Simulation summary

In$_3$GaAl$_2$N$_6$ (P3m1) (+0.5% biaxial strain in the (10-10) plane) was studied in DFT-PBEsol, where its volume equals 13.2 Å³ per atom. Within DFT-PBE, Al$_2$SnWO$_8$ (Cm) is found to have a volume of 12.2 Å³ per atom. Sr$_2$HfTiN$_4$ (C2/m) was studied in revPBE, where its volume equals 14.0 Å³ per atom. SiSn (Pmma) was studied in WC, where its volume equals 27.1 Å³ per atom. TiAl2 (Cmmm) (+1% uniaxial strain along [010]) was studied in DFT-PBE, where its volume equals 16.0 Å³ per atom. As measured, unstrained TiAl2 (Cmmm) has a volume of 16.09 Å³/atom (diffraction). In4AlP2Sb3 (Imm2) was studied in DFT-r2SCAN, where its volume equals 29.9 Å³ per atom. fluorite-type CoSi$_2$ was studied in GFN1-xTB (tight binding), where its volume equals 13.7 Å³ per atom. In experiments on CoSi2 (Fm-3m), the volume is 12.87 Å³/atom (diffraction). Cr3Fe3GaBi (Pm) (-1.5% uniaxial strain along [100]) was studied in DFT-PBEsol (remark: doubtful), where its volume equals 13.0 Å³ per atom. InGa$_2$P$_3$ (Imm2) (-1% biaxial strain in the (001) plane) was studied in PET-MAD-S 1.6 (machine-learned potential), where its volume equals 21.7 Å³ per atom. InGe2TaO6 (Fm-3m) was studied in MACE-MPA-0 (machine-learned potential), where its volume equals 13.6 Å³ per atom. SiGe (P6$_3$/mmc) (at 2 GPa) was studied in PET-OMat-S (machine-learned potential), where its volume equals 17.9 Å³ per atom. Within CHGNet 0.3.0 (machine-learned potential), Y$_2$MnFeO$_6$ (P4/mmm) is found to have a volume of 11.6 Å³ per atom. Within DFT-PBEsol, rock-salt GeSe (Fm-3m) is found to have a volume of 21.4 Å³ per atom. When GeSe (Pnma) is measured, the volume is 22.57 Å³/atom (diffraction). Within DFT-r2SCAN, Ag (Fm-3m) is found to have a volume of 17.3 Å³ per atom. In experiments on it, the volume is 17.05 Å³/atom (293 K, diffraction). Within DFT-PBEsol, CSi5 (I-4m2) is found to have a volume of 16.4 Å³ per atom. CaVCl$_5$ (C2/c) was studied in PET-OMat-S (machine-learned potential), where its volume equals 26.6 Å³ per atom. In$_2$PAs (Pmn2$_1$) (+0.5% uniaxial strain along [100]) was studied in SevenNet-0+D3(BJ) (machine-learned potential), where its volume equals 26.8 Å³ per atom. TiVSi$_4$ (P2/c) (-2% uniaxial strain along [100]) was studied in DFT (LDA), where its volume equals 12.8 Å³ per atom. FePt$_2$Cu (Pmmm) was studied in EAM (force field), where its volume equals 12.8 Å³ per atom. Within DFT-PBE, TmPrFe$_2$Si$_4$ (Immm) is found to have a volume of 16.9 Å³ per atom. Within rigid-ion Morse (force field), Fe$_2$O$_3$ (R$\bar{3}$c) (+0.5% uniaxial strain along [1-100]) is found to have a volume of 9.5 Å³ per atom. As measured, unstrained Fe2O3 (R-3c) has a volume of 10.06 Å³/atom (diffraction). Cd2SSe (P3m1) was studied in Stillinger-Weber (force field), where its volume equals 26.2 Å³ per atom. Cr2Te3 (R-3) was studied in SevenNet-l3i5 (machine-learned potential), where its volume equals 25.3 Å³ per atom. When Cr2Te3 (P-31c) is measured, the volume is 24.27 Å³/atom (diffraction). Within DFT-r2SCAN, Pb$_6$S$_5$Se (C2/m) (at 2 GPa) is found to have a volume of 26.3 Å³ per atom.